DFT results

r²SCAN+rVV10 predicts that Ge substituting for As in zinc-blende AlAs (F-43m) (1 in 27) has a calculated largest energy gap near the Fermi level of 1.529 eV and a calculated gap between the highest occupied and lowest unoccupied levels of 0.000 eV. When undoped AlAs (zincblende, F-43m) is measured, the band gap is 2.15 eV (300 K, indirect, excitonic gap, photoluminescence).

PBE gives a neutral interstitial Li atom in ordered Sn0.2Si0.8C (P3m1, #156) (relative to the pure elements, supercell of 30 atoms) (remark: doubtful) a formation energy E_f of 1.9 eV.

PBEsol predicts that the hexagonal diamond Si (11-20) surface (7.7 Å thick hydrogen-passivated film) has a distance between the slab's top and bottom atomic planes, not counting H of 5.705 angstrom and a shortest distance between non-H atoms of 2.343 angstrom.

HSE06 gives the neutral Li vacancy (site 3 of 5) in Li5PCl2 (P2/m, #10) (supercell of 32 atoms) (remark: doubtful) a total magnetic moment per cell of 1 μB.

GFN1-xTB (tight binding) gives AlInGa2P3As (Pm) an incompressibility of 69 GPa.

PBEsol predicts that the neutral N vacancy (site 1 of 3) in NbMo3CN3 (P3m1, #156) (supercell of 32 atoms) has a mean outward relaxation of the nearest neighbours around the defect of 0.017 angstrom and a max. displacement of host atoms of 0.072 angstrom.

PBE predicts that Sr2ZrSnO6 (I4/m) has a length of lattice vector a of 5.790 angstrom and a lattice constant c of 8.339 angstrom.

PBEsol predicts that the (110) surface of YInN2 (P4/mmm) (9.5 Å film) has a WF of 3.7 eV.

LDA gives the (001) surface of α-cristobalite SiO2 (P41212) (5.3 Å film) an electron affinity (EA) of 5.0 eV. Measurements on SiO2 (phase not stated) find an electron affinity of 0.9 eV.

r²SCAN+rVV10 gives Si-site Ga in Mg2SiO4 (I41/amd, #141) (substituted fraction x = 1/4) a total magnetic moment per cell of 1 μB and a largest atomic spin magnetic moment of 0.146 μB.

r2SCAN gives the neutral Ni vacancy in D019 ZrNi3 (P63/mmc, #194) (supercell size: 24 atoms, chemical potential limit: Ni-rich) a formation energy E_f of 1.6 eV.

HSE06 gives a sheet of rhombohedral Bi2Se3 (R-3m) (1 layer) a calculated direct gap Eg,dir of 1.802 eV. In experiments on Bi2Se3 (tetradymite-type layered, R-3m), the optical gap is 0.52 eV (few layers, film, 6 layers, optical absorption).